Compound  Space group  System  Theory  Remark  Result  experimental value
Co2PtNiSi4  No. 6  at 4.5 GPa  GFN1-xTB (tight binding)  doubtful: it relaxed to a cell whose proportions differ from the given one's by over 8%  volume 13.1 Å³/atom  -
Ta3CN2  No. 38  -  PBEsol  doubtful: the average over energy may be far from the value at the Fermi level itself, and can even change the other way  density of states within about 0.2 eV of the Fermi level 0.221 states/eV per atom  -
Si7C  No. 215  -  GFN1-xTB (tight binding)  -  bulk modulus 106 GPa  -
PbHgSSe  No. 123  -  r2SCAN  -  density of states within about 0.2 eV of the Fermi level 0.209 states/eV per atom; mean Fermi velocity 7.373 10⁵ m/s  -
SiGeO4  I41md  -  PBE0@PBE  -  calculated smallest direct gap 5.883 eV  -
LaY  No. 187  at 2 GPa  PET-MAD-S 1.6 (machine-learned potential)  -  volume 33.4 Å³/atom  -
CsAgO  I4/mmm  +0.75% uniaxial strain along [100]  CHGNet 0.3.0 (machine-learned potential)  -  volume 28.3 Å³/atom  unstrained CsAgO (I4/mmm): volume = 26.96 Å³/atom (diffraction)
LaPd2Ge2  No. 139  at 4 GPa  PBE  -  volume 19.1 Å³/atom  -
SnSSe  -  sheet  PBEsol  -  mean distance to the nearest neighbour 2.656 Å; height between the outermost atoms 3.438 Å; lattice constant a 3.646 Å; lattice constant b 6.313 Å; mean distance from the Sn site to its 6 nearest neighbours 2.679 Å  -
B3N2P  No. 44  -1.6% uniaxial strain along [100]  BLYP+D3(BJ)  -  calculated band gap 0.97 eV  -
CaAl2ZrO6  No. 123  on the lattice of SrAl2ZrO6  SCAN  -  electron effective mass 0.65 m_e  -
NaLiMn2S4  Pmm2  +1% biaxial strain in the (001) plane, other dimensions held  SevenNet-l3i5 (machine-learned potential)  not the ground state  energy relative to the unstrained cell 1.291 meV/atom; mean in-plane stress, positive in tension 1.148 GPa  -
BaFe2PSb  No. 107  -  MACE-MPA-0 (machine-learned potential)  -  formation energy -0.50 eV/atom  -
ScGa2Al2N5  P1  -  PBE  -  volume 9.7 Å³/atom  -
Pb2GeGa5  P3m1  -  r2SCAN  -  formation energy 0.11 eV/atom  -
CdCr2As2O10  No. 70  -  PBE+U  -  lattice constant a 7.395 Å; lattice constant b 11.61 Å; lattice constant c 16.98 Å  -
CuAu-type GaInAs2  -  +1% biaxial strain in the (001) plane  PET-OMat-S (machine-learned potential)  without LO-TO splitting  highest zone-center phonon 224 cm-1  -
MoPt5  No. 8  +3% biaxial strain in the (001) plane, other dimensions held  PBE  -  density of states within about 0.2 eV of the Fermi level 1.004 states/eV per atom  -
Nb2GaC MAX phase  P63/mmc  -  r2SCAN  -  formation energy -0.64 eV/atom  -
LaHg2  No. 191  -3% biaxial strain in the (0001) plane  r2SCAN  doubtful  energy relative to the unstrained cell 19.20 meV/atom  -
C16 Zr2Ni  No. 140  +3% biaxial strain in the (001) plane  PBE  -  volume 19.0 Å³/atom  unstrained Zr2Ni (I4/mcm): volume = 18.47 Å³/atom (diffraction)
KMnAl10O17  R3m  -  r2SCAN  -  largest spin moment on one atom 3.850 μB  -
Sc2TaNbO8  No. 3  +4.5% shear strain between [010] and [100]  r2SCAN  -  mean distance to the nearest neighbour 1.946 Å; shortest distance from O to its first shell of neighbours 1.867 Å; longest distance from O to its first shell of neighbours 2.265 Å  -
CdMn2ZnSe4  No. 6  -1.5% biaxial strain in the (100) plane  PBE  -  magnetic moment 0.00 μB/atom  -